First-principles data

Within SCAN+rVV10, tetragonal Ca4PSe2Cl in No. 139 (remark: doubtful) is found to have a direction-averaged hole mass m_h (harmonic mean) of 0.673 m_0.
Ag2Cu3PdSn2 in Pm was studied in PET-OMat-S (machine-learned potential) (remark: without LO-TO splitting), where its highest-frequency Γ mode without LO–TO splitting equals 182 1/cm.
Within BEEF-vdW, trigonal Be3Zn3S4Te2 in No. 156 is found to have a formation energy per atom of -0.69 eV atom⁻¹.
Within WC, SnHgS2 in P-3m1 is found to have an atomic volume of 24.9 Å3/atom.
rhombohedral N in No. 167 (external pressure of 0.5 GPa) was studied in HSE06+D3 (remark: doubtful: the pseudopotential, basis or grid may have caused an error), where its calculated band gap equals 9.32 eV. In experiments on N2 (Pa-3), the optical gap is 8.5 eV (film, 6 K, VUV absorption).
C6H8FNTe2 in P41 was studied in HSE06+D3, where its ρ_calc equals 2.818 g/cm³, its mean NN distance equals 1.218 Å, its unit-cell parameter a equals 7.265 Å, its c-axis length equals 16.45 Å and its average Te-site bond length (2 nearest neighbors) equals 2.151 Å.
Within PET-MAD-S 1.6 (machine-learned potential), tetragonal ZnAl2GeN4 in No. 121 is found to have a formation energy per atom of -1.02 eV atom⁻¹.
cubic CrSn in No. 198 (fixed CrGe cell) was studied in DFT-r2SCAN, where its near-Fermi-level density of states (DOS, window half-width ≈ 0.2 eV) equals 0.661 states/eV per atom, its spin polarization near E_F equals -2.49 % and its maximum spin magnetic moment on a single atom equals 1.867 μ_B.
tetragonal FrMnBi in No. 129 (fixed FrMnSb cell) was studied in DFT-PBEsol, where its maximum spin magnetic moment on a single atom equals 3.826 μ_B and its orbital magnetic moment μ_L of the most magnetic species equals 0.105 μ_B.
trigonal Cr2PdTe6 in No. 162 (-0.5% axial strain in the [11-20] direction) was studied in rev-vdW-DF2, where its near-Fermi-level density of states (DOS, window half-width ≈ 0.2 eV) equals 0.442 states/eV per atom, its spin polarization near E_F equals 34.60 %, its maximum spin magnetic moment on a single atom equals 2.683 μ_B, its elastic strain energy equals 0.091 meV/atom and its stress along the uniaxial loading direction (positive for tension) equals -0.244 GPa.
Within PET-MAD-S 1.6+D3(BJ) (machine-learned potential), Ga8Te3Se5 in P3m1 (+3% biaxial strain in the (0001) plane) is found to have an atomic volume of 27.7 Å3/atom.
Within PET-OMAD-S (machine-learned potential), LiHg2TlTe4 in P1 is found to have an atomic volume of 33.9 Å3/atom.
GeBr3 in R-3 was studied in r2SCANh, where its calculated E_g^dir equals 3.871 eV.
Within PET-OMat-S (machine-learned potential), trigonal Al2Ga2N3As in No. 156 is found to have an atomic volume of 13.7 Å3/atom.
trigonal Ti3AsO2 in No. 164 was studied in DFT-HSE06, where its atomic volume equals 11.7 Å3/atom.
Within DFT (LDA), tetragonal RbKBrI in No. 123 (remark: doubtful: it includes the strain energy of another functional's geometry) is found to have a formation energy per atom of -1.85 eV atom⁻¹.
Te in P3121 (+2.4% uniaxial strain along [0001]) was studied in BLYP, where its elastic strain energy equals 2.510 meV/atom and its stress along the uniaxial loading direction (positive for tension) equals 0.768 GPa.
Ni3Ga2Se2 in R-3m was studied in vdW-DF-cx, where its near-Fermi-level density of states (DOS, window half-width ≈ 0.2 eV) equals 0.550 states/eV per atom.
Pb2Sn2Se3Te in P4mm was studied in DFT-HSE06, where its calculated band gap equals 0.66 eV.
ferberite (FeWO4) in No. 13 (biaxial ε_∥ = +0.75%, (001) plane) was studied in LDA+U, where its net magnetization equals 0.67 Bohr magnetons per atom.
cubic Ti7Te in No. 225 (fixed Zr7Te cell) was studied in DFT (LDA), where its calculated band gap equals 0.00 eV.
Within DFT-r2SCAN, tetragonal K3MnO4 in No. 121 is found to have an atomic volume of 18.3 Å3/atom.
Within SOGGA, rhombohedral MgFeCl6 in No. 148 (FM) is found to have a near-Fermi-level density of states (DOS, window half-width ≈ 0.4 eV) of 0.477 states/eV per atom, a spin polarization near E_F of -86.29 % and a maximum spin magnetic moment on a single atom of 1.642 μ_B.
Within DFT-r2SCAN, TiWNi2Si4 in P2/m is found to have a near-Fermi-level density of states (DOS, window half-width ≈ 0.2 eV) of 0.420 states/eV per atom.
cubic CrI3 in No. 221 was studied in DFT-PBEsol (remark: doubtful), where its maximum spin magnetic moment on a single atom equals 4.434 μ_B. Measurements on CrI3 (R-3) find an ordered moment of 3 μB (for Cr, 4 K, neutron powder diffraction).
Within GFN1-xTB (tight binding), hexagonal WS2 in No. 187 (external pressure of 1 GPa) (remark: doubtful: it relaxed to a cell whose proportions differ from the given one's by over 8%) is found to have a calculated E_g^dir of 2.207 eV. As measured, WS2 (P63/mmc) at ambient pressure has a smallest direct gap of 1.97 eV (spectroscopic ellipsometry).
rhombohedral Ba4ZrTaRu2O12 in No. 166 (biaxial ε_∥ = -0.5%, (0001) plane) was studied in MACE-MPA-0 (machine-learned potential), where its atomic volume equals 14.8 Å3/atom.
Within rev-vdW-DF2, trigonal H2Ca2O3 in No. 164 (-0.8% axial strain in the [11-20] direction) is found to have an atomic volume of 11.9 Å3/atom.
tetragonal CaTiPb2O6 in No. 99 (+1.5% (001) biaxial strain, out-of-plane dimension fixed) was studied in GW (G0W0 from PBE), where its calculated band gap equals 1.17 eV.
Within PET-OMat-S (machine-learned potential), Mg8SSe7 in P3m1 (-3% biaxial strain in the (0001) plane) is found to have an elastic strain energy of 11.95 meV/atom and a mean in-plane stress (negative in compression) of -2.449 GPa.
rhombohedral Ag2Se3 in No. 166 was studied in r2SCAN+D3(BJ)-ATM+SOC, where its formation energy per atom equals 0.04 eV atom⁻¹.
Within DFT-r2SCAN, tetragonal Ba2La2O5 in No. 123 is found to have an electron effective mass m* of 0.45 m_0.